First-principles data

With DFT (PBEsol), we obtain for V3Cr5 [No. 123] (+2% (110) biaxial strain, out-of-plane dimension fixed) a calculated band gap of 0.00 eV. Calculations on RhNiAl2 [No. 225] with MACE-MPA-0 (machine-learned potential) yield a formation energy of -0.83 eV/atom. Calculations on AlB2-type scandium diboride with DFT (PBEsol) yield a density of states within about 0.2 eV of the Fermi level of 0.307 states/eV per atom and a mean Fermi velocity of 6.079 10⁵ m/s. Calculations on Na2LiFeH6 [P-3m1] (spins 120° spiral) with vdW-DF-cx yield a magnetic moment of 0.00 μB/atom. With SevenNet-0 (machine-learned potential), we obtain for La2Ir3PdSi4 [No. 115] a volume of 18.1 Å³/atom. Calculations on RhCuAl3 [I4mm] with BEEF-vdW yield a density of states within about 0.2 eV of the Fermi level of 0.394 states/eV per atom. With DFT (PBEsol), we obtain for ordered Zn0.2Hg0.8Se0.4Te0.6 [No. 12] a calculated band gap of 0.00 eV. With r2SCAN+rVV10, we obtain for PbGeTe6 [No. 123] ((110) biaxial strain, ε = +2.4%) (remark: doubtful) an energy relative to the unstrained cell of 5.600 meV/atom. With DFT (PBEsol), we obtain for Ba5Sn [No. 123] (using the Ba5Ga cell parameters) a bulk modulus of 12 GPa. Calculations on AlAuB4 [P6/mmm] (at 3 GPa) with r2SCAN meta-GGA yield a volume of 9.4 Å³/atom. With DFT (PBEsol), we obtain for a sheet of Mo2S2SeTe (+0.8% biaxial strain in its plane) (remark: doubtful) an ionization potential of 5.70 eV. With HSE03, we obtain for Na3TaF8 [C2/c] (at 4 GPa) a calculated smallest direct gap of 6.916 eV. With DFT (PBEsol), we obtain for SnGe2SeTe2 [No. 8] (+0.75% uniaxial deformation along [010]) a calculated smallest direct gap of 0.242 eV. With MACE-MPA-0 (machine-learned potential), we obtain for Co2AgAl [No. 123] a bulk modulus of 136 GPa. With optB88-vdW, we obtain for AgAuCdSiSe4 [No. 82] a lowest optical phonon at the zone centre (negative if imaginary) of -30.25 cm⁻¹. With r2SCAN+rVV10, we obtain for Co3Al4 [No. 139] a density of states within about 0.2 eV of the Fermi level of 0.271 states/eV per atom, a spin polarisation near the Fermi level of -6.30 % and a largest spin moment on one atom of 1.542 μB. With r2SCAN+D3(BJ), we obtain for C6H14AgN4O12 [P-1] (-1% biaxial strain in the (001) plane) an energy relative to the unstrained cell of 0.302 meV/atom and a mean in-plane stress, positive in tension of -0.485 GPa. Calculations on Cs2SnH5F [No. 107] (using the Rb2SnH5F cell parameters) with HSE06 hybrid DFT yield a calculated band gap of 3.29 eV. Calculations on zinc-blende InSb [F-43m] (+0.8% biaxial strain in the (110) plane) with HSE06 hybrid DFT yield a calculated band gap of 0.23 eV. Experiment gives unstrained InSb (zinc blende, F-43m) a band gap of 0.23 eV (literature experimental data extrapolated to 0 K). Calculations on VPdTe4 [No. 8] with BEEF-vdW yield a magnetic moment of 0.17 μB/atom. With DFT (PBEsol), we obtain for Pt3Pd2Cu [No. 164] (pressure: 9 GPa) a volume of 13.8 Å³/atom. With HSE06 hybrid DFT, we obtain for BaBiO3 [Pm-3m] (at 6 GPa) a calculated band gap of 0.00 eV. Calculations on Ti5Al4 [No. 193] with DFT (PBEsol) yield a volume of 15.9 Å³/atom. With PET-OMat-S (machine-learned potential), we obtain for orthorhombic TiNiSi [Pnma] (+3.6% shear strain between [010] and [001]) an energy relative to the unstrained cell of 5.844 meV/atom and a shear stress of 3.986 GPa. Calculations on AsOF [Cc] (+1% biaxial strain in the (100) plane) with PBEsol+D3(BJ) yield a hole mass (harmonic mean over directions) of 1.671 m_e. With HSE06 hybrid DFT, we obtain for MgNa2SiSe4 [No. 121] (using the MgAg2SiSe4 cell parameters) a calculated band gap of 2.89 eV. Calculations on disodium tellurate [No. 63] with DFT (PBEsol) yield an electron effective mass of 0.51 m_e. Calculations on Sn2GePb [No. 122] with r2SCAN meta-GGA yield a formation energy of 0.09 eV/atom. With HSE06 hybrid DFT, we obtain for MgLaNi2Al2 [No. 164] (remark: doubtful: it includes the strain energy of another functional's geometry) a formation energy of -0.46 eV/atom. Calculations on Cs2Na2HfTe4 [No. 21] with AM05 yield an electron effective mass of 1.10 m_e. With HSE06 hybrid DFT, we obtain for MnRh2S4 [Fd-3m] a calculated band gap of 1.87 eV. With r2SCAN meta-GGA, we obtain for ordered HfRuSi0.5Ge1.5 [No. 38] (using the Hf2Ni2SiGe3 cell parameters) a mean distance to the nearest neighbour of 2.408 Å and a mean distance from the Ru site to its 5 nearest neighbours of 2.357 Å.